First-principles data

Crystal & Symmetry & System & observed & Method & Volume [Å³ per atom] \\
\hline
Hf3 N4 Zr1 & P-6m2, hexagonal & - & - & SevenNet-0 (machine-learned potential) & 11.8 \\
Rh & Fm-3m & - & volume 13.75 Å³/atom (diffraction) & PET-OMAD-S (machine-learned potential) & 13.5 \\
Ga2 Y1 & P6/mmm, hexagonal & -1.5% biaxial strain in the (11-20) plane & unstrained Ga2 Y1 (P6/mmm): volume 21.05 Å³/atom (diffraction) & PBEsol & 19.8 \\
Al2 N3 Sc1 & I-4m2, tetragonal & -1.5% uniaxial strain along [110] & - & PBEsol & 11.6 \\
fluorite CdF2 & Fm-3m & - & volume 13.03 Å³/atom (diffraction) & SCAN & 13.0 \\
Ti3VCN3 & P4mm & - & - & GFN1-xTB (tight binding) & 8.8 \\
antifluorite beryllium carbide & - & - & volume 6.77 Å³/atom (diffraction) & RPBE & 7.0 \\
cubic titanium carbide & - & - & volume 10.13 Å³/atom (diffraction) & LDA & 9.7 \\
B2 ScAg & Pm-3m, cubic & - & volume 19.86 Å³/atom (diffraction) & r2SCAN & 19.9 \\
cubic boron phosphide & - & - & volume 11.68 Å³/atom (diffraction) & WC & 11.8 \\
As1 Cu1 Mg1 & P4/nmm, tetragonal & - & volume 16.31 Å³/atom (diffraction) & PBEsol & 16.7 \\
Zn4Te3Se & P-43m & - & - & PET-OMAD-S (machine-learned potential) & 26.6 \\
2H-silicon carbide & P63mc, hexagonal & +1% biaxial strain in the (0001) plane & unstrained SiC (P63mc): volume 10.34 Å³/atom (diffraction) & GFN1-xTB (tight binding) & 11.5 \\
B1 calcium sulfide & - & - & volume 23.03 Å³/atom (diffraction) & PBEsol & 22.3 \\
zinc silicon nitride & P3m1, trigonal & -1% biaxial strain in the (0001) plane & - & PBE+D3(BJ) & 10.4 \\
titanium aluminide & P-6m2, hexagonal & - & - & r2SCAN & 16.5 \\
nickel subsulfide & R32, rhombohedral & - & volume 13.60 Å³/atom (diffraction) & LDA & 12.4 \\
Cu1 Y1 & Pm-3m, cubic & - & - & PBE & 21.0 \\
NaCl-type cesium fluoride & - & at 3 GPa & CsF (Fm-3m) at ambient pressure: volume 27.11 Å³/atom (diffraction) & PBEsol & 24.1 \\
K7NaO4 & P-43m & - & - & PBEsol & 20.5 \\
δ′-NbN & P63/mmc & at 12 GPa & NbN (P63/mmc) at ambient pressure: volume 10.55 Å³/atom (diffraction) & RPBE & 10.7 \\
aluminum & Fmmm, orthorhombic & - & Al (Fm-3m): volume 16.41 Å³/atom (diffraction) & PBEsol & 18.2 \\
PbSb2O6 & P-31m & - & volume 14.54 Å³/atom (diffraction) & PET-OMAD-S (machine-learned potential) & 14.7 \\
BAlN2 & R-3m & - & - & r2SCAN & 6.8 \\